- FeNiSi2 (P21): r2SCAN meta-GGA computed band gap 0.00 eV
- tetragonal perovskite TiPbO$_{3}$, ε_[001] = +0.8%, uniaxial: GW (G0W0 from PBE) computed band gap 3.39 eV
- MnSe (I$\bar{4}$m2, #119), +2% (110) biaxial strain: HSE06 hybrid DFT computed band gap 2.66 eV [measured: unstrained MnSe (NaCl type, Fm-3m): band gap 2.5 eV]
- SiO2 (P6222), +2.25% shear strain between [1-100] and [11-20]: PW91 computed band gap 5.73 eV [measured: unstrained SiO2 (phase not stated): band gap 9.0 eV (indirect)]
- Ga$_{2}$AgNaS$_{4}$ (C2/m, #12), under 1 GPa pressure: HSE06@PBE computed band gap 1.90 eV
- rock-salt ScN (Fm-3m), +2.25% shear strain between [001] and [110]: PW91 computed band gap 0.00 eV [measured: unstrained ScN (rock salt, Fm-3m): band gap 1.2 eV (ARPES)]
- MnAu (C2/m): rSCAN computed band gap 0.00 eV [measured: MnAu (phase not stated): band gap 0 eV (metallic, no gap)]
- Ti$_{2}$MgBaO$_{6}$ (R3m, #160): r²SCAN0 computed band gap 5.09 eV
- cubic perovskite AlYO$_{3}$: r2SCAN meta-GGA computed band gap 3.41 eV
- TaBiBa$_{2}$O$_{6}$ (R$\bar{3}$, #148), biaxially strained by +2% in the (0001) plane, cell otherwise fixed: HSE06@PBE computed band gap 3.72 eV [measured: TaBiBa2O6 (R-3): band gap 3.2 eV (film, 40 nm, optical absorption)]
- MoWSTe$_{3}$ (P3m1, #156): rVV10 (remark: doubtful: the gap is so narrow that the bands may be crossed or inverted) computed band gap 0.14 eV
- RuSe2 (Pa-3): HSE06@PBE computed band gap 1.06 eV [measured: band gap 0.76 eV (single crystal, optical absorption)]
- B3 AgCl, ε_[110] = +3%, uniaxial: GW (G0W0 from PBE) computed band gap 2.78 eV [measured: unstrained AgCl (Fm-3m): band gap 3.25 eV]
- Ti3Ta3Ru4Cu2 (P-3m1), -2.4% biaxial strain in the (0001) plane: r2SCAN meta-GGA computed band gap 0.00 eV
- ordered LiCl$_{0.5}$Br$_{0.5}$ (R$\bar{3}$m, #166), +0.75% [1$\bar{1}$00]/[0001] shear strain: HSE06@PBE computed band gap 6.11 eV
- GeBiInTe$_{4}$, two-dimensional crystal: PBE0 computed band gap 1.40 eV
- wurtzite AlP: r²SCAN0 computed band gap 3.58 eV [measured: AlP (zinc blende, F-43m): band gap 2.43 eV (298 K)]
- AlGa2N3 (Cc), -1% uniaxial strain along [100]: PBE0@PBE computed band gap 4.48 eV [measured: AlGa2N3 (alloy, P63mc): band gap 4.09 eV (film, photoluminescence peak)]
- In3SbTe6 (R3m): PBE+D3(BJ) computed band gap 0.00 eV
- ordered Sc$_{0.5}$In$_{0.5}$N (P4/mmm, #123), +1.12% [100]/[001] shear strain: DFT-LDA computed band gap 0.55 eV
- GeSSe (Pc, #7): HSE03 computed band gap 2.12 eV
- PtS$_{2}$, two-dimensional crystal: HSE06 hybrid DFT computed band gap 2.67 eV
- MgZnSe2 (P-4m2), +1% biaxial strain in the (100) plane, other dimensions held: HSE06@PBE computed band gap 2.53 eV
- ordered Sn$_{0.5}$Ge$_{0.5}$Se (Pmc2$_{1}$, #26): DFT (PBE) computed band gap 0.60 eV
- tetragonal GeO$_{2}$: GW (G0W0 from PBE) computed band gap 3.64 eV [measured: band gap 4.6 eV (rutile)]
- 3C-SiC (F$\bar{4}$3m, #216): LDA (VWN) computed band gap 1.33 eV [measured: band gap 2.4 eV (3C, 300 K)]
- ordered Sn$_{0.25}$Ge$_{0.75}$O$_{2}$ (C2/m, #12), +1% (001) biaxial strain: PBE0@PBE computed band gap 3.16 eV
- β-brass (CuZn) (Pm-3m), -3.6% biaxial strain in the (110) plane: WC computed band gap 0.00 eV [measured: unstrained CuZn (Pm-3m): band gap 0 eV (metallic, no gap)]
- ilmenite-type MnGeO$_{3}$ (R$\bar{3}$, #148): DFT (PBEsol) (remark: doubtful) computed band gap 1.07 eV
- PbMg$_{2}$ (Fm$\bar{3}$m, #225), under 2 GPa pressure: GW (G0W0 from PBE) computed band gap 0.20 eV
- MgGeO$_{2}$ (P4mm, #99): PBE0@PBE computed band gap 2.94 eV
- ordered GaP$_{0.8}$As$_{0.2}$ (Imm2, #44): DFT (PBE) computed band gap 1.22 eV [measured: GaP0.8As0.2 (alloy, F-43m): band gap 2.06 eV (polycrystal, indirect, photovoltaic and luminescence)]